First-principles data

Q: What does r2SCAN give for tetragonal Sr2Pt3ZnGa4 (P-4m2)?
A: The volume per atom is 20 Å3/atom.

Task: estimate the r2SCAN+rVV10 result for hexagonal BaPdTe (P6_3/mmc).
Answer: volume per atom 29 Å3/atom

Task: estimate the r2SCAN result for Zr2Pd3Au4 (C2/m).
Answer: volume per atom 17 Å3/atom

Q: What does r2SCAN give for orthorhombic Sr5PtIn2 (Pbam)?
A: The volume per atom is 38 Å3/atom.

Q: What does r2SCAN give for hexagonal Ba3Rh2WO9 (P6_3/mmc)?
A: The volume per atom is 14 Å3/atom.

Task: estimate the r2SCAN result for Sc5Pt6Sn (Immm).
Answer: volume per atom 18 Å3/atom

Task: estimate the r2SCAN result for tetragonal Sc3NiRu2 (P4/mmm).
Answer: volume per atom 16 Å3/atom

Q: What does r2SCAN give for SrPbF4 (P4/mmm)?
A: The volume per atom is 17 Å3/atom.

Task: estimate the r2SCAN result for tetragonal Sr2Pt3Zn4Sn (P-4m2).
Answer: volume per atom 20 Å3/atom

Task: estimate the r2SCAN result for Rb2KTlF6 (C2/m).
Answer: volume per atom 20 Å3/atom

Q: What does r2SCAN give for Na3AlF6 (Immm)?
A: The volume per atom is 12 Å3/atom.
In the lab, Na3AlF6 (P21/c) shows a volume of 11.72 Å³/atom (diffraction).

Q: What does r2SCAN+rVV10 give for triclinic C12H12O2S (P1)?
A: The volume per atom is 10 Å3/atom.